Simulation summary

* YAuO₂ (P6₃/mmc, hexagonal): PBEsol (remark: without LO-TO splitting) top optical phonon 684 cm⁻¹
* HfTiN2 (R3m): PBEsol (remark: without LO-TO splitting) top optical phonon 552 cm⁻¹
* CdCl2-type CdBr2 (R-3m): rev-vdW-DF2 (remark: without LO-TO splitting) top optical phonon 159 cm⁻¹
* TiTaC (P3m1, trigonal): PET-OMat-S (machine-learned potential) (remark: without LO-TO splitting) top optical phonon 614 cm⁻¹
* chalcopyrite silver gallium sulfide (I4̄2d, tetragonal): PBEsol (remark: without LO-TO splitting) top optical phonon 350 cm⁻¹ [experiment: highest zone-centre phonon = 368 cm⁻¹ (a transverse E mode)]
* AlB2-type lutetium diboride: r²SCAN (remark: without LO-TO splitting) top optical phonon 692 cm⁻¹
* Cr3Sn (Pm-3n): PET-OMAD-S (machine-learned potential) (remark: without LO-TO splitting) top optical phonon 308 cm⁻¹
* SnPb2S2Se (I4/mmm): PET-OMAD-S (machine-learned potential) (remark: without LO-TO splitting) top optical phonon 171 cm⁻¹